Computed values

V4NiZn [P4/mmm] was studied in BEEF-vdW, where its density of states within about 0.4 eV of the Fermi energy equals 0.994 states/eV per atom.
Within hybrid DFT (HSE06), Mo3 Nb2 Ti1 [Cmm2] is found to have an E_form of -0.01 eV per atom.
ordered LiBa₀.₅Ca₀.₅Bi [P3̄m1] was studied in vdW-DF3-opt2, where its bulk modulus B_0 equals 32 GPa.
Within SOGGA11, ordered Mg₀.₂₅Cd₀.₂₅Hg₀.₅Se [I4̄2m] is found to have an E_form of -0.58 eV per atom.
Ge1 Si9 Sn2 [P3m1] (uniaxially strained by -1.2% along [0001]) was studied in PBEsol+SOC, where its density of states within about 0.4 eV of the Fermi energy equals 0.122 states/eV per atom.
Within DFT (r2SCAN), Br4 O1 Tl1 W1 [C2/m] (remark: doubtful: it includes the strain energy of another functional's geometry) is found to have an E_form of -1.15 eV per atom.
Within DFT-PBEsol, O2 Ra2 Rb2 S1 [C2/m] is found to have an E_form of -1.68 eV per atom.
Sc2 Se1 Te2 [Cc] (shear strain of +4.5% between the [010] and [001] directions) was studied in evGW0@r2SCAN, where its calculated E_g (direct) equals 1.858 eV.
Within DFT-PBEsol, rock-salt tin telluride [Fm3̄m] is found to have an atomic volume of 30.7 Å^3/atom. As measured, SnTe (Fm-3m) has a volume of 31.55 Å³/atom (diffraction).
Within DFT (r2SCAN), Sn1 Zr3 [P6₃/mmc] is found to have a ρ_calc of 7.299 g/cm^3, an avg. NN distance r_NN of 3.136 Å, an a-axis lattice constant of 6.313 Å, a c of 5.172 Å and an average of the 12 shortest interatomic distances from the Zr site of 3.162 Å.
Within BLYP, H2 Hf1 Se1 [R3m] (remark: doubtful) is found to have a conduction-band effective mass of 0.36 m_e.
Ge1 Mg2 O8 Sn2 [C2] was studied in r2SCAN+D3(BJ)-ATM (remark: doubtful: it includes the strain energy of another functional's geometry), where its mixing energy relative to Mg₂Ge₃O₈ and Mg₂Sn₃O₈ in the C2/m structure equals 18.45 meV atom⁻¹.
yuanjiangite (AuSn) (uniaxially strained by -0.5% along [112̄0]) was studied in DFT-PBEsol, where its density of states within about 0.2 eV of the Fermi energy equals 0.321 states/eV per atom, its mean Fermi speed equals 11.41 10⁵ m/s, its polarization-averaged intraband plasma energy equals 7.375 eV and its direction-averaged ρλ equals 10.82 10⁻¹⁶ Ω m².
Within DFT (r2SCAN), ordered Sn₀.₅Ge₀.₅Se₀.₇₅Te₀.₂₅ [Pm] (remark: doubtful: it includes the strain energy of another functional's geometry) is found to have an E_form of -0.24 eV per atom.
3R-molybdenum diselenide (uniaxially strained by +0.5% along [11̄00]) was studied in HSE06+D3, where its c equals 19.59 Å, its ρ_calc equals 6.963 g/cm^3, its avg. NN distance r_NN equals 2.506 Å, its d_min(Mo–first shell) equals 2.505 Å, its longest Mo bond length in the first coordination shell equals 2.510 Å and its avg. transverse strain ε_T equals -0.127 %. In the lab, unstrained MoSe2 (3-layer polytype, R3m) shows a = 3.292, c = 19.392 Å (powder). In the lab, unstrained MoSe2 (P63/mmc) shows a density of 6.9 g/cm³.
SrSF6 [C2] (on the lattice of BaSF6) was studied in DFT-PBEsol, where its calculated band gap equals 4.41 eV.